DFT results

Compound & Symmetry & measured & Theory & Volume [Å3/atom] \\
\hline
InPS4 & I-4 & volume 23.87 Å³/atom (diffraction) & HSE06 & 25.4 \\
monoclinic Li2O3Zr & C2/c & - & r2SCANh & 10.1 \\